At the DFT-LDA level, MoRh6Ga (P4/mmm, no. 123) shows an average DOS within approximately ±0.2 eV of the Fermi level of 0.700 states/eV per atom.
According to r2SCAN+D3(BJ), hexagonal GaTe (P63/mmc) (at 2 GPa) has a calculated smallest valence-to-conduction band gap at the same k-point of 1.187 eV. In experiments on GaTe (P63/mmc), the smallest direct gap is 1.45 eV (film, optical transmission).
According to HSE06 hybrid DFT, ZnPtO3 (Cmmm, no. 65) has a calculated smallest valence-to-conduction band gap at the same k-point of 2.136 eV and a median ħω of optical transitions of 6.768 eV.
According to r2SCAN meta-GGA, Pb2Sn6Se7S (Cm, no. 8) has a mean atomic volume of 28 Å3/atom.
According to r2SCAN meta-GGA, Hf4NbC4 (I4/m, no. 87) has a mean atomic volume of 14 Å3/atom.
According to DD-RSH-CAM, Pb2ZrSnO6 (Pmm2, no. 25) (-1% (001) biaxial strain) (remark: doubtful: the k-points may have missed a band edge, or a crossing of bands) has a calculated VBM–CBM gap of 4.6 eV.
According to HISS, ZrTaNb6 (Amm2, no. 38) has a mean atomic volume of 19 Å3/atom.
According to r2SCAN meta-GGA, V3B2 (P4/mbm) (+0.8% biaxial strain in the (001) plane) has a calculated VBM–CBM gap of 0.0 eV. In the lab, unstrained V3B2 (P4/mbm) shows a band gap of 0 eV (metallic, no gap).
According to vdW-DF, Mg2CuAlTe4 (I-42m) has a bulk modulus B0 of 36 GPa.
According to DFT (PBEsol), UHf2O6 (C2/m, no. 12) has a crystal density of 9.240 g/cm³, a mean nearest-neighbour distance of 2.036 Å, a cell length a of 10.53 Å, a b of 3.870 Å, a c of 7.036 Å and a β angle of the conventional unit cell of 120.0 °.
According to LAK, PbLa2Nb2O9 (I4/mmm) has an electron effective mass of 0.49 mₑ.
According to MACE-MPA-0 (machine-learned potential), Mg4Ir3RhPt4Zn4 (P-43m, no. 215) has a formation energy of -0.5 eV atom⁻¹.
According to DFT (PBEsol), CsRbK2Pt2Te4 (C2, no. 5) (-0.5% (010) biaxial strain) has a calculated VBM–CBM gap of 0.9 eV.
At the mBEEF level, FeBr3 (R-3, no. 148) (at 2 gigapascals) shows a calculated VBM–CBM gap of 1.0 eV.
According to r2SCAN+rVV10, Mn6AlGe (P-6m2, no. 187) (remark: not the ground state) has a magnetic moment per atom of 2.5 μB per atom.
At the HSE06 hybrid DFT level, antiperovskite Ba3SnO (Pm-3m) (+3% biaxial strain in the (001) plane, other dimensions held) shows a calculated VBM–CBM gap of 0.0 eV.
According to SCAN+rVV10, PbI2 (Pnma, no. 62) has a calculated VBM–CBM gap of 2.5 eV. Experiment gives PbI2 (P-3m1) a band gap of 2.32 eV (298 K, direct).
At the PET-MAD-S 1.6 (machine-learned potential) level, Cs3In3Sb2 (R-3m, no. 166) shows a lowest zone-centre optic mode frequency (negative when imaginary) of 12.76 cm^-1.
According to PBEsol+DMFT, MgTi2O4 (Cmcm, no. 63) (-1.5% (001) biaxial strain) has a calculated VBM–CBM gap of 0.0 eV.
According to r2SCAN meta-GGA, Ga3Al5PAs7 (Pm, no. 6) (+0.8% [001] uniaxial strain) has a hole eff. mass (directional harmonic avg.) of 0.230 mₑ, a total energy per atom referenced to zero strain of 0.600 meV per atom and an axial stress under uniaxial loading (tensile positive) of 1.111 GPa.
At the r2SCAN meta-GGA level, ZrSnSe2S2 (P-4) (+0.8% biaxial strain in the (110) plane) shows a mean atomic volume of 32 Å3/atom.
At the r2SCAN+rVV10 level, ScHfAu4Si2 (Amm2) shows a formation energy of -0.5 eV atom⁻¹.
According to DFT (PBEsol), LaAuO2 (Pnnm, no. 58) has a mean atomic volume of 17 Å3/atom.
According to r2SCAN meta-GGA, Cr3Ni (Pm-3n, no. 223) has a mean atomic volume of 11 Å3/atom.
At the PET-OMat-S (machine-learned potential) level, Pt6Al (R-3, no. 148) shows a mean atomic volume of 16 Å3/atom.
According to r2SCAN+SOC, Bi3Sb2Se (Immm, no. 71) has a mean atomic volume of 31 Å3/atom.
According to HSE06 hybrid DFT, KHg2F5 (Immm) has a calculated smallest valence-to-conduction band gap at the same k-point of 3.780 eV.
At the DFT-LDA level, Cd3HgS4 (Amm2) (+0.75% biaxial strain in the (010) plane) shows a mean atomic volume of 25 Å3/atom.
At the WC level, CoPt2Pd (P4/mmm, no. 123) shows a magnetic moment per atom of 0.7 μB per atom.
At the r2SCAN meta-GGA level, CeIr3B (Pm-3m, no. 221) (-2.4% (001) biaxial strain) shows a magnetic moment per atom of 0.0 μB per atom.
At the r2SCAN+D3(BJ) level, Xe (P63/mmc) (at 4 GPa) shows a hole eff. mass (directional harmonic avg.) of 0.920 mₑ.
According to MEAM (force field), CoNi5 (P4/mmm, no. 123) has an isotropic shear modulus μ (Hill approximation) of 94.10 GPa, a Young's modulus (Voigt–Reuss–Hill average) of 243.1 GPa, a C11 of 342.5 GPa, a C12 of 87.07 GPa, a C13 of 155.1 GPa and a C33 of 271.3 GPa.